DFT results

Pt3Sn [Fm-3m] / LDA / cell volume per atom 15.9 A^3/atom; vs experiment: Pt3Sn (Pm-3m): volume 16.00 Å³/atom (diffraction)
CuAu-ordered GaP0.5As0.5 / GFN1-xTB (tight binding) / cell volume per atom 23.2 A^3/atom
Pt2Pd2Co5 [C2/m] / MACE-MPA-0 (machine-learned potential) / cell volume per atom 13.2 A^3/atom
Fr2NiH4 [I4/mmm] / PBEsol / cell volume per atom 23.0 A^3/atom
perovskite potassium tantalate / PET-OMat-S (machine-learned potential) / polycrystalline shear modulus in the Voigt-Reuss-Hill approximation 120.9 GPa / Young's modulus (Voigt–Reuss–Hill average) 297.7 GPa / second-order elastic constant C11 407.8 GPa / second-order elastic constant C12 72.94 GPa / second-order elastic constant C44 97.03 GPa / Poisson's ratio ν_H in the Hill approximation 0.231; vs experiment: shear modulus 124 GPa, Young's modulus 316 GPa, C11 431 GPa (cubic, single crystal, 298 K), C12 103 GPa (cubic, single crystal, 298 K), C44 107.1 GPa, Poisson's ratio 0.27
MgIn2 [I4/mmm] / PBEsol / cell volume per atom 23.5 A^3/atom
Zr3Pd5 [P4/mmm], +0.75% uniaxial strain along [110] / PET-OMat-S (machine-learned potential) / cell volume per atom 17.9 A^3/atom
Hf8Ta [I4/mmm] / r²SCAN / heat of formation 0.12 eV per atom
ordered NbMoS3.5Se0.5 [P3m1] / r²SCAN+D3(BJ) / cell volume per atom 18.9 A^3/atom
URh2Si2 [I4/mmm], +1.2% biaxial strain in the (110) plane / SevenNet-l3i5 (machine-learned potential) / E_strained − E_unstrained 4.205 meV/atom / mean in-plane stress σ_∥ (positive = tensile) 3.375 GPa
CaFePdGe2 [I-4m2] / r²SCAN (remark: not the ground state) / heat of formation -0.50 eV per atom
Ca2CdSb2 [Cmc2_1] / r²SCAN / computed E_g 0.77 eV
rhombohedral indium oxide / EV93 / electron effective mass 0.19 mₑ; vs experiment: In2O3 (Ia-3): electron mass 0.3 m_e (density-of-states)
Au2CuSn [P4/mmm] / LDA / bulk modulus B 143 GPa
FePtAl [P6_3/mmc] / HSE06 / computed E_g 0.00 eV
Sr3NiN2O [P4/mmm] / r²SCAN (remark: not the ground state) / magnetic moment 0.29 μ_B/atom
FeCoPt5 [R3m], +1.5% uniaxial strain along [0001] / SevenNet-l3i5 (machine-learned potential) / cell volume per atom 14.6 A^3/atom
dry ice (carbon dioxide) / BEEF-vdW / computed E_g 6.62 eV
Ir4Zn3Si [I4/mmm] / r²SCAN+SOC / density of states within about 0.2 eV of the Fermi energy 0.245 states/eV per atom
HfRuGe [Ima2] / PET-OMat-S (machine-learned potential) / Debye temperature Θ_D from the average sound velocity 361.2 K
LaPtGa5 [P4/mmm] / PET-OMat-S (machine-learned potential) / second-order elastic constant C44 47.26 GPa / Poisson's ratio ν_H in the Hill approximation 0.245 / longitudinal wave velocity of the polycrystalline aggregate 4.082 km/s / polycrystalline shear wave velocity 2.373 km/s / Debye temperature Θ_D from the average sound velocity 287.3 K
Ta2Ni3PdAu2 [I2_12_12_1] / r²SCAN+rVV10 (remark: doubtful: it includes the strain energy of another functional's geometry) / heat of formation -0.20 eV per atom
ordered ZrIrGa0.5Al0.5 [P-6m2] / AM05 (remark: doubtful: it relaxed to a cell whose proportions differ from the given one's by over 8%) / density of states within about 0.2 eV of the Fermi energy 0.632 states/eV per atom
Mn3Fe2Ni2 [Imm2] / PBEsol (remark: doubtful) / density of states within about 0.2 eV of the Fermi energy 1.126 states/eV per atom / spin polarization P close to the Fermi level 12.20 % / largest atomic spin magnetic moment 2.037 μB
YBiO4 [I41/amd] / MACE-MPA-0 (machine-learned potential) (remark: without LO-TO splitting) / highest-frequency Γ mode without LO–TO splitting 600 cm^-1
ordered Cd0.8Zn0.2O [R3m], at a pressure of 8 GPa / PBEsol / cell volume per atom 14.4 A^3/atom
CuAg6Sb2 [P-62m] / PBEsol (remark: doubtful: the k-mesh, or the interpolation on it, may be too coarse) / density of states within about 0.2 eV of the Fermi energy 0.296 states/eV per atom
C4H12I6O4Ta2 [P-1], using the C4H12Br6O4Ta2 cell parameters / DD-RSH-CAM / computed smallest direct gap 3.059 eV
Mg4CoCu3 [P4/mmm] / HSE06 / cell volume per atom 15.9 A^3/atom
CaN6 [Fddd], under biaxial strain of -3.6% in the (100) plane / LDA / electron effective mass 0.80 mₑ
HfNb3Co8Cu4 [Pm-3m], on the lattice of HfNb3Co8Al4 / PBEsol / density of states within about 0.4 eV of the Fermi energy 0.883 states/eV per atom
wurtzite beryllium oxide [P6_3mc], uniaxially strained by -3.6% along [1-100], zero transverse strain / Tersoff (force field) / E_strained − E_unstrained 14.40 meV/atom / σ (uniaxial, tension positive) -17.82 GPa